Computed values

According to HSE06 hybrid DFT, Ba2AgAsO6 (I4/m) (on the lattice of Ba2AgSbO6) has a computed band gap of 1.54 eV.

According to HSE06 hybrid DFT, KRhSe₂ (P3̄m1, no. 164) has a computed band gap of 1.84 eV.

At the HSE06 hybrid DFT level, Sc3Co6CdIn2 (C2/m) shows a computed band gap of 0.00 eV.

According to DFT (PBEsol), AgAsO₄Zn (I4̄, no. 82) has a computed band gap of 0.75 eV.

At the r2SCAN meta-GGA level, W2CoIr3 (R-3m) (on the lattice of Nb2CoIr3) shows a computed band gap of 0.00 eV.

At the DFT (PBEsol) level, AlCuPtTi (F4̄3m, no. 216) (using the TiNiCuAl cell parameters) shows a computed band gap of 0.00 eV.

At the DFT (PBEsol) level, AsBiIrLiO₆ (R3, no. 146) shows a computed band gap of 1.19 eV.

At the optB88-vdW level, C₄Ca₃Mn (C2/m, no. 12) shows a computed band gap of 0.00 eV.

At the HISS level, AlIn₂N₅Sc₂ (R3m, no. 160) shows a computed band gap of 3.61 eV.

According to HSE06 hybrid DFT, Au₂BaSeSiTe₃ (P1, no. 1) (uniaxial strain ∥ [100]: -0.8%) has a computed band gap of 1.37 eV.

At the LDA+SOC level, Ge₂SeTe (R3m, no. 160) (biaxially strained by +3% in the (0001) plane) shows a computed band gap of 0.39 eV.

According to HSE06 hybrid DFT, rock-salt BaO (Fm-3m) (+1.2% biaxial strain in the (001) plane) has a computed band gap of 3.20 eV. In the lab, unstrained BaO (rocksalt, Fm-3m) shows a band gap of 4.0 eV.

At the r2SCAN+D3(BJ) level, Ca₂O₇Sn₂Sr (I4/mmm, no. 139) shows a computed band gap of 3.11 eV.

According to r2SCAN50, Ag₂AlGaSe₆Zn₂ (P1, no. 1) has a computed band gap of 3.99 eV.

According to HISS+SOC, As₂B₅N₂P (Cm, no. 8) has a computed band gap of 1.79 eV.

At the r2SCAN meta-GGA level, C₂CuNa (P4/mmm, no. 123) (biaxially strained by +1% in the (110) plane) shows a computed band gap of 1.09 eV.

According to r2SCAN meta-GGA, CS₂SeY₄ (P2/m, no. 10) has a computed band gap of 0.00 eV.

According to DFT (PBEsol), B₂CaO₃S₃Zr (P1, no. 1) has a computed band gap of 2.08 eV.

According to DD-r2SCANH, O₂Rb₂Zn (I4/mmm, no. 139) has a computed band gap of 5.01 eV.

At the HSE06 hybrid DFT level, GaInO₄Zn (R3m, no. 160) (uniaxial strain ∥ [112̄0]: -3%) shows a computed band gap of 2.98 eV. Experimentally, unstrained GaInO4Zn (R-3m) has a band gap of 3.27 eV (powder, optical gap).

According to DFT (PBEsol), cubic NSc (biaxially strained by -3% in the (110) plane) has a computed band gap of 0.00 eV. Measurements on unstrained NSc (Fm-3m) find a band gap of 0.9 eV.

According to AM05, O₆SbScZn₂ (R3, no. 146) has a computed band gap of 2.68 eV.

According to HSE06 hybrid DFT, AlO₄Ta (C2/m, no. 12) has a computed band gap of 5.81 eV.

At the HSE06 hybrid DFT level, CaO₇Sn₂Zr (C2, no. 5) shows a computed band gap of 4.56 eV.